crystal; space group; case; theory; remark; result; observed
Zr₄CuAs; P4/mcc; -; r2SCAN+SOC; -; calculated bandgap 0.00 eV; -
ScMnGe; P4/nmm; -; PBEsol; -; net spin moment 0.71 Bohr magnetons per atom; -
NaLiZnSe₂; C2/m; (001) facet, 7.9 Å film; HSE06; -; surface energy 0.28 J/m²; -
CsScS2; R3m; neutral S vacancy (site 2 of 2), 28-atom cell; AM05; doubtful: the moment doesn't fit the electron count, so bands are partly filled on this k-mesh; "total spin moment per cell 1.11 Bohr magnetons; largest on-site spin moment 0.093 Bohr magnetons"; -
MgZnGeSiO₆; Cc; -; r2SCAN; -; "mass per unit volume 4.335 g/cm3; avg. NN distance rNN 1.744 Å; unit-cell edge length a 9.730 Å; unit cell dimension b 9.055 Å; c-axis length 5.200 Å; β (conventional cell) 106.7 °"; -
La₃TiAl₂O₉; Cmmm; -; MGGAC; -; "electronic DOS in a window of about ±0.4 eV centered on the Fermi energy 0.162 states/eV per atom; spin polarisation of the electronic states near the Fermi level 66.98 %; largest on-site spin moment 0.711 Bohr magnetons"; -
Y3Sc2AlN6; C2/m; neutral Sc-on-Y antisite (site 2 of 2), 36-atom cell, from the pure elements; vdW-DF-C09; doubtful: it includes the strain energy of another functional's geometry; formation energy E_f -0.42 eV; -
BiB₂O₄F; P3₂; B-site In (InB) (next to 1 F and 3 O), 1 in 6; HSE06; -; "calculated width of the largest electronic gap close to EF 4.626 eV; calculated HOMO-LUMO gap 4.626 eV"; undoped BiB2O4F (P32): band gap = 4.43 eV (powder, 295 K, UV-Vis diffuse reflectance)